| Formula | Symmetry | System | Theory | Remark | Volume [Å3/atom] | observed |
|---|---|---|---|---|---|---|
| Al₇PAs₂Sb₄ | R3m, rhombohedral | - | r²SCAN | - | 26 | - |
| Co₂Ni₃Pt₃Al₄ | Pm, monoclinic | external pressure of 15 GPa | r²SCAN | - | 12 | - |
| SrNi₂Sn₂ | I4/mmm, tetragonal | - | r²SCAN | - | 22 | - |
| monoclinic Ba₂BiTaO₆ | - | - | PET-MAD-S 1.6 (machine-learned potential) | - | 16 | - |
| FeNb2S6 | Cm | +0.8% uniaxial strain along [010] | PET-OMat-S+D3(BJ) (machine-learned potential) | - | 17 | - |
| AlGa₃P₂As₂ | Cm, monoclinic | external pressure of 1 GPa | r²SCAN | - | 21 | - |
| NbAu₅ | Cmmm, orthorhombic | - | HSE | - | 18 | - |
| In₅C₃P | P6₃mc, hexagonal | - | SevenNet-0 (machine-learned potential) | - | 19 | - |
| CoPSe | P21/c | at 12 GPa | r²SCAN | - | 14 | - |
| Ca₂Li₄Zn₃Ga | P-4m2, tetragonal | - | r²SCAN | - | 20 | - |
| Ga2F3 | C2/m | - | r²SCAN | - | 14 | - |
| Fe₂Ni | P-3m1, trigonal | (11-20) biaxial strain, ε = -1% | GGA-PBEsol | - | 11 | - |
| Cd₃ZnTe₄ | R3m, rhombohedral | - | AM05 | - | 33 | - |
| Ta₃Nb₄Fe | P4/mmm, tetragonal | FM ordering | GGA-PBEsol | - | 17 | - |
| Ti₃TaCo₄Al₄ | Pmm2, orthorhombic | (001) biaxial strain, ε = +0.5% | r²SCAN | - | 14 | - |
| TaFe4Hg | F-43m | - | GGA-PBEsol | - | 13 | - |
| Ti₃Mo₂Al | P4/mmm, tetragonal | external pressure of 8 GPa | EAM (force field) | doubtful: it relaxed to a cell whose proportions differ from the given one's by over 8% | 16 | - |
| SrB₆ | Pm-3m, cubic | - | HSE | - | 10 | - |
| fcc Pt | - | -1.2% uniaxial deformation along [001] | PET-MAD-S 1.6 (machine-learned potential) | - | 15 | unstrained Pt (Fm-3m): volume 15.09 Å³/atom (diffraction) |
| SnTaO3 | C2 | +0.8% biaxial strain in the (100) plane | PET-OMat-S (machine-learned potential) | - | 18 | unstrained SnTaO3 (Pm-3m): volume 11.68 Å³/atom (diffraction) |
| ScNi2 | Fd-3m | -2% uniaxial strain along [001] | GGA-PBEsol | - | 13 | unstrained ScNi2 (Fd-3m): volume 13.72 Å³/atom (diffraction) |
| C8H4Cl2N2 | C2/c | at 4 GPa | MACE-MPA-0+D3(BJ) (machine-learned potential) | - | 11 | C8H4Cl2N2 (C2/c) at ambient pressure: volume 12.25 Å³/atom (120 K, diffraction) |
| Cr5Fe3 | Cmmm | - | MACE-MPA-0 (machine-learned potential) | - | 12 | - |
| SnGe | Amm2, orthorhombic | - | PET-OMAD-S (machine-learned potential) | - | 23 | - |
| BaCu2P2 | P4/nmm | +3% biaxial strain in the (001) plane | r²SCAN | - | 19 | - |
| InAl₃As₂P₂ | Pm, monoclinic | - | LAK | - | 24 | - |
| Mg₃Cu₂Zn₂P₄ | P-3m1, trigonal | -2.4% uniaxial deformation along [11-20] | r²SCAN | - | 16 | - |
| ZrTi3Se12 | Cm | -0.5% uniaxial strain along [100] | GFN1-xTB (tight binding) | - | 19 | - |
| Ta₂RuCo₃ | R-3m, rhombohedral | - | r²SCAN | - | 13 | - |
| Pd8SbP2 | C2/m | - | GGA-PBEsol | - | 15 | - |
| Hf2AuAl | I4/mmm | - | SCAN+rVV10 | - | 18 | - |
| Fe₆PtPd | Fm-3m, cubic | +1% uniaxial deformation along [001] | WC | - | 12 | - |